Simulation summary

LaFCl2 (P63/mmc) (+1.6% biaxial strain in the (0001) plane, other dimensions held) was studied in HSE06+D3 (remark: doubtful: two programs disagree under rev-vdW-DF2), where its calculated Eg (direct) equals 6.024 eV.
C₅H₉NO₆S (#2) (ε_[001] = +1.5%, uniaxial) was studied in r2SCAN+D4, where its calculated Eg (direct) equals 3.618 eV.
Within SCAN0, InAlS₂ (#15) (keeping the InAlSe₂ lattice) is found to have a calculated Eg (direct) of 2.245 eV.
Within MS-PBEl, Sr₂Ca₂Sb₂S (#139) (applied [001]–[110] shear of +2.25%) is found to have a calculated Eg (direct) of 1.428 eV.
Within PBEsol, sodium carbodiimide (#12) (under biaxial strain of +1% in the (001) plane) is found to have a calculated Eg (direct) of 3.322 eV.
As measured, Ga2O3 (β, C2/m) has a smallest direct gap of 4.9 eV (ARPES). Ga2O3 (Pnma) was studied in DD-RSH-CAM, where its calculated Eg (direct) equals 5.397 eV.
C₉H₆FNO₃Se (#2) (keeping the C₉H₆FNO₃S lattice) was studied in LDA, where its calculated Eg (direct) equals 2.599 eV.
Within B3LYP, In3AlO6 (R3) (at 9 GPa) is found to have a calculated Eg (direct) of 4.146 eV.
Experiment gives CuGaO2 (Pna21) an optical gap of 1.47 eV (at an unstated temperature, by diffuse reflectance, on a powder). delafossite copper(I) gallium oxide (#166) (applied [11̄00]–[0001] shear of +3.38%) was studied in GW (G₀W₀@HSE06), where its calculated Eg (direct) equals 4.155 eV.
Sb₂Si₃S₉ (#176) (under biaxial strain of +2% in the (0001) plane) was studied in PBEsol+D3(BJ), where its calculated Eg (direct) equals 1.844 eV.
SrMg₂V₂O₈ (#160) was studied in r2SCAN, where its calculated Eg (direct) equals 3.355 eV.
HfPt2SSe5 (P3m1) was studied in N12-SX, where its calculated Eg (direct) equals 1.592 eV.